CoPd3 (P4/nmm) / HISS / theoretical energy band gap: 0.00 eV
CrRh<sub>4</sub>NiAl<sub>2</sub> (P4/mmm, No. 123) / TASK / N(E) within ~0.2 eV of E<sub>F</sub>: 0.952 states/eV per atom / spin polarisation near the Fermi level: -1.38 % / maximum local spin moment: 3.268 μ_B
C<sub>2</sub>H<sub>6</sub>O<sub>6</sub> (P2<sub>1</sub>/c, No. 14), at 3 GPa / HSE06+D3 (remark: without LO-TO splitting) / ω<sub>max</sub>(Γ): 3184 cm-1 [measured: C2H6O6 (P21/c) at ambient pressure: highest zone-centre phonon = 3498 cm⁻¹ (295 K, polarized infrared reflectance)]
RbGdTe<sub>2</sub> (R-3m, No. 166) / M05-2X / net magnetization: 1.75 μB per atom
Na<sub>5</sub>H<sub>4</sub>F (R-3m, No. 166), +1% biaxial strain in the (0001) plane / vdW-DF / electron band mass: 0.54 m_e
HgPb<sub>4</sub>SSe<sub>4</sub> (R3m, No. 160) / PET-MAD-S 1.6 (machine-learned potential) / formation energy per atom: -0.44 eV atom⁻¹
TiNiSi<sub>3</sub> (Cmmm, No. 65) / GGA-PBEsol / N(E) within ~0.2 eV of E<sub>F</sub>: 0.286 states/eV per atom / G<sub>VRH</sub>: 80.16 GPa / isotropic Young's modulus in the Voigt–Reuss–Hill (VRH) scheme: 204.5 GPa / Poisson's ratio (Hill): 0.276 / longitudinal acoustic velocity (polycrystalline average): 7.561 km s⁻¹ / shear sound speed (polycrystalline): 4.207 km s⁻¹
VMn<sub>3</sub>Te<sub>8</sub> (R-3m, No. 166) / SCAN+rVV10 / N(E) within ~0.4 eV of E<sub>F</sub>: 0.393 states/eV per atom / spin polarisation near the Fermi level: 60.50 % / maximum local spin moment: 3.577 μ_B
MnP-type MoAs, -0.75% uniaxial strain along [010] / AM05 / N(E) within ~0.2 eV of E<sub>F</sub>: 0.611 states/eV per atom
CsCN (Pmmn, No. 59) / LDA / V/N: 28.2 Å3/atom
SeTe (C2/m) / r2SCAN+D4 (remark: doubtful) / average electron speed at the Fermi level: 6.981 10⁵ m/s
AgScSiSe4 (I-4) / HSE06 / theoretical minimum direct band gap: 2.715 eV / reciprocal of the direction-averaged inverse hole effective mass: 1.645 m_e
GaAl<sub>5</sub>N<sub>5</sub>Sb (P3m1, No. 156) / HSE12s / theoretical energy band gap: 0.00 eV
C15 ZrCo2 (Fd-3m), +1.5% biaxial strain in the (001) plane, other dimensions held / MACE-MPA-0 (machine-learned potential) / E<sub>strained</sub> − E<sub>unstrained</sub>: 6.691 meV/atom / average of the two in-plane principal stresses (tension taken as positive): 4.963 GPa
Pb<sub>2</sub>SrCaTe<sub>4</sub> (P2/m, No. 10) / HSE06 / theoretical energy band gap: 2.07 eV
MoO<sub>3</sub> (Cmcm, No. 63), -2% uniaxial strain along [100] / r2SCAN+rVV10 / a: 3.674 Å / unit-cell parameter b: 14.04 Å / c-axis lattice parameter: 3.746 Å / ρ<sub>calc</sub>: 4.945 g cm⁻³ / average nearest-neighbor distance: 1.787 Å / shortest center-to-vertex distance in the O coordination polyhedron: 1.669 Å [measured: unstrained MoO3 (orthorhombic, Pnma): density = 4.71 g/cm³]
L12 TiPd<sub>3</sub>, -1.2% biaxial strain in the (111) plane / optB88-vdW (remark: doubtful: the average over energy may be far from the value at the Fermi level itself, and can even change the other way) / N(E) within ~0.2 eV of E<sub>F</sub>: 0.594 states/eV per atom / average electron speed at the Fermi level: 2.111 10⁵ m/s
VCrFe<sub>4</sub> (F-43m, No. 216) / GGA-PBEsol (remark: doubtful) / net magnetization: 0.27 μB per atom
V<sub>4</sub>MnIr<sub>5</sub> (P4/mmm, No. 123) / MACE-MPA-0 (machine-learned potential) / V/N: 13.9 Å3/atom
CaAuBi (P4/nmm, No. 129) / GGA-PBEsol / B<sub>0</sub>: 42 GPa
SrO2 (I4/mmm), +1% uniaxial strain along [100] / HSE06 / V/N: 14.0 Å3/atom [measured: unstrained SrO2 (I4/mmm): volume = 13.76 Å³/atom (diffraction)]
S (P3<sub>2</sub>21, No. 154) / GLLB-SC / theoretical energy band gap: 3.77 eV [measured: S (Fddd): band gap = 2.6 eV (300 K)]
Ta<sub>4</sub>Ir<sub>5</sub>As<sub>5</sub> (I-4, No. 82) / MACE-MPA-0+D3(BJ) (machine-learned potential) / G<sub>VRH</sub>: 21.54 GPa / isotropic Young's modulus in the Voigt–Reuss–Hill (VRH) scheme: 62.34 GPa / c<sub>11</sub>: 224.6 GPa / c<sub>12</sub>: 182.0 GPa / c<sub>13</sub>: 180.8 GPa / c<sub>33</sub>: 223.8 GPa
Co<sub>4</sub>Cu (R-3m, No. 166) / HSE06 (remark: doubtful: it includes the strain energy of another functional's geometry) / formation energy per atom: -0.01 eV atom⁻¹